According to r2SCAN+rVV10+SOC, orthorhombic Ag2AsBiSc4Se4 (space group C222) has a calculated band gap of 1.29 eV. According to DD-RSH-CAM, zinc-blende BeO (ε_biax = +2% in the (110) plane) has a calculated band gap of 10.69 eV. Measurements on unstrained BeO (wurtzite, P63mc) find a band gap of 10.5 eV (approximate value). According to MS0, C5Si3 (space group Cm) has a calculated band gap of 1.77 eV. At the GFN1-xTB (tight binding) level, 2H-WSe2 (space group P63/mmc) (+4.5% biaxial strain in the (0001) plane) shows a calculated band gap of 0.92 eV. Experimentally, unstrained WSe2 (P63/mmc) has a band gap of 1.21 eV (indirect, bulk). At the DD-RSH-CAM level, orthorhombic strontium platinum oxide (Sr2PtO4) (space group Cmmm) shows a calculated band gap of 4.32 eV. At the DD-r2SCANH level, orthorhombic iridium bismuth sulfide (IrBiS) (space group Pca21) shows a calculated band gap of 1.07 eV. At the rev-vdW-DF2 level, Si2Sb2TeSe5 (space group P1) shows a calculated band gap of 0.55 eV. At the HISS level, rhombohedral S (space group R-3) shows a calculated band gap of 3.91 eV. In experiments on S (native sulfur, Fddd), the band gap is 2.6 eV (approximate). At the r2SCAN+D4 level, Bi3AsSe6 (space group R3m) shows a calculated band gap of 0.36 eV. According to DFT-PBEsol, trigonal Mo-Cu-Al compound Mo3Cu2Al3 (space group P3m1) (in the Ta3Cu2Al3 lattice) has a calculated band gap of 0.00 eV. According to r2SCANh, orthorhombic Au3Se2TaTe2 (space group Cmm2) (in the Ag3TaSe2Te2 lattice) has a calculated band gap of 1.25 eV. According to DFT-r2SCAN, cubic Ir-Cu-Pt compound Ir2CuPt (space group Fm-3m) has a calculated band gap of 0.00 eV. At the DFT-HSE06 level, trigonal tin lead silicide (Sn3Pb3Si2) (space group P3m1) shows a calculated band gap of 0.00 eV. According to r2SCAN0, trigonal ordered Al0.25Ga0.75P (space group P3m1) (strained +5.4% in shear between [0001] and [1-100]) has a calculated band gap of 2.84 eV. At the DFT-HSE06 level, Cu2ZnPbSe4 (space group I-4) shows a calculated band gap of 0.00 eV. According to DSH, rhombohedral magnesium telluride (MgTe) (space group R-3m) (uniaxially strained by +1% along [11-20]) has a calculated band gap of 3.35 eV. Experimentally, unstrained MgTe (F-43m) has a band gap of 3.5 eV (quoted in the Experimental column of Table 1).